Computed values

compound  space group  system  method  remark  result  observed
Co5Ag6Cu  P3m1  -  MACE-MPA-0 (machine-learned potential)  -  formation energy 0.3 eV per atom  -
Pd3Ni3GeSi2  #174  -  PBE+rVV10L  -  density of states within about 0.2 eV of the Fermi level 0.272 states/eV per atom  -
MgCd2ZnSe4  Amm2  -2.4% uniaxial strain along [100]  DFT-PBEsol  without LO-TO splitting  highest zone-center phonon 293 cm⁻¹  -
InAl2As3  #156  -  DFT-PBEsol  -  shear modulus (Hill average) 34.38 GPa; Young's modulus (Hill average) 87.98 GPa; elastic constant C11 118.6 GPa; elastic constant C12 43.43 GPa; elastic constant C13 36.54 GPa  -
α-cesium lead chloride  -  -  PET-OMAD-S (machine-learned potential)  -  volume 35 Å³ per atom  volume = 35.22 Å³/atom (diffraction)
SnGe3Si2N8  #6  ε_biax = +2.4% in the (001) plane  DFT-r2SCAN  -  lattice constant a 8.127 Å; lattice constant b 3.151 Å; lattice constant c 8.004 Å; density 4.738 g/cm³; mean distance to the nearest neighbour 1.804 Å; shortest distance from Sn to its first shell of neighbours 1.942 Å  -
SrMgO2  #62  -  PBE+D4  doubtful: it includes the strain energy of another functional's geometry  formation energy -2.7 eV per atom  -
HfSi3O8  #65  -  DFT-PBE  -  electron effective mass 0.71 electron masses  -
anti-CdI2-type Ti2O  P-3m1  -  DFT-PBEsol  -  volume 12 Å³ per atom  -
Pb2SO5  C2/m  -  LAK  -  volume 16 Å³ per atom  volume = 15.39 Å³/atom (diffraction)
chalcopyrite copper aluminum ditelluride  -  -  PW91  -  volume 29 Å³ per atom  -
YSc2N3  P-3m1  -  DFT-PBEsol  -  bulk modulus 195 GPa  -